r2SCAN gives MgAu$_{2}$O$_{4}$ (P2$_{1}$/c, no. 14) a net magnetization of 0.0 μB/atom.
r2SCAN gives α-bismuth tantalate a high-frequency dielectric constant ε$_{∞}$ (r2SCAN) of 5.28.
perturbation theory (r2SCAN) predicts that Ag$_{3}$Ge$_{2}$Si$_{3}$P$_{6}$ (I-43m, no. 217) (temperature: 900, bands: hse06, carriers: holes, doping: 19) has a high-frequency dielectric constant used as input to AMSET of 16.0.
HSE06 gives Ba$_{3}$Al$_{2}$HfO$_{8}$ (P-3m1, no. 164) a calculated VBM–CBM gap of 5.5 eV.
r2SCAN predicts that BaSiC (F-43m) has a shear elastic modulus of 5 GPa and a Young modulus of 14 GPa.
r2SCAN predicts that the (311) face of rock-salt lanthanum monoxide (Fm-3m, no. 225) has a specific surface energy of 1.0 J m-2.
BSE on r2SCAN gives trifluorosulfonium tetrafluoroborate (Cmc2$_{1}$, no. 36) a X-ray linear dichroism (XLD) at the sulfur K edge of 2.12 Mb and an energy of the first S K-edge peak below the conduction band minimum (BSE) of 7.9 eV.
Boltzmann transport at a constant relaxation time (r2SCAN's bands fitted to HSE06's, with spin-orbit coupling) gives Tl4PbTe3 (I4/mcm) (temperature: 600, bands: hse06, doping: 21) a maximum p-type power factor at 600 K (τ = 10 fs) of 18.8 μW/(cm K²), a maximum p-type power factor along the best axis at 600 K (τ = 10 fs) of 40.4 μW/(cm K²) and a peak σS² along the most favourable axis relative to σS² along the least favourable axis at equal p-type doping (600 K) of 3.0.
r2SCAN+U gives Mg3CoO4 (R-3m) a calculated density of 4.33 g/cm^3 and an energy relative to the most stable decomposition products of 6 meV/atom.
r2SCAN+rVV10 predicts that Bi$_{3}$PdGe$_{2}$Sb$_{3}$O$_{18}$ (P312, no. 149) has a ΔE$_{f}$ of -1.5 eV atom⁻¹.
r2SCAN predicts that zinc-blende beryllium selenide (F-43m, no. 216) has a ΔE$_{f}$ of -0.9 eV atom⁻¹.
HSE06 predicts that zinc cobaltite (R3m, no. 160) has a calculated direct gap E$_{g}$^dir of 1.58 eV. Experimentally, ZnCo2O4 (Fd-3m) has a band gap of 1.3 eV (film, x-ray photoemission and absorption with optical spectroscopy).
PBEsol predicts that the (210) face of Li$_{4}$Mg$_{4}$Pt$_{3}$AuIn$_{4}$ (P-43m, no. 215) has a specific surface energy of 1.1 J m-2.
r2SCAN+rVV10 predicts that the (211) surface of Zr3TiO8 (P21/c) has a specific surface energy of 1.3 J m-2.
r2SCAN gives aluminum oxyfluoride (Cmmm, no. 65) a shear elastic modulus of 111 GPa and a Young modulus of 272 GPa.
HSE06 gives LiLuO$_{2}$ (I4$_{1}$/amd, no. 141) a calculated direct gap E$_{g}$^dir of 5.75 eV, a calculated density of 7.40 g/cm^3 and an energy relative to the most stable decomposition products of 14 meV/atom.